Task: estimate the DFT (LDA) result for In3As2S (P-3m1, No. 164).
Answer: average volume per atom 21.6 A^3/atom

Task: estimate the DFT-r2SCAN result for Na4RaP2 (R-3m) (-3% uniaxial strain along [1-100]).
Answer: average volume per atom 25.8 A^3/atom

Task: estimate the PET-OMat-S (machine-learned potential) result for antiperovskite Sc3InN (Pm-3m) (-2.4% uniaxial strain along [110]).
Answer: average volume per atom 17.6 A^3/atom
As measured, unstrained Sc3InN (Pm-3m) has a volume of 17.60 Å³/atom (diffraction).

Task: estimate the DFT (LDA) result for MgTlF3 fluoroperovskite (at 4 GPa).
Answer: average volume per atom 12.3 A^3/atom

Task: estimate the MACE-MPA-0 (machine-learned potential) result for SnGeSSe (R3m) (at 0.5 GPa).
Answer: average volume per atom 24.1 A^3/atom

Task: estimate the DFT (LDA) result for PbMgSe2 (R3m, No. 160).
Answer: average volume per atom 27.6 A^3/atom

Q: What does GAM give for CdBe7S5Se3 (P3m1, No. 156)?
A: The average volume per atom is 17.4 A^3/atom.

Q: What does r2SCAN-L give for Rb2Cu2HfS4 (C222, No. 21)?
A: The average volume per atom is 24.1 A^3/atom.

Task: estimate the PET-OMat-S (machine-learned potential) result for Zr2V3Mn (R-3m).
Answer: average volume per atom 16.0 A^3/atom

Q: What does optB88-vdW give for SrAg4Zn (P-6m2, No. 187)?
A: The average volume per atom is 21.6 A^3/atom.

Q: What does DFT-PBEsol give for Fe5Al4Si (P4/mmm, No. 123)?
A: The average volume per atom is 11.2 A^3/atom.

Task: estimate the DFT-HSE06 result for RbKBr2 (Fm-3m).
Answer: average volume per atom 34.3 A^3/atom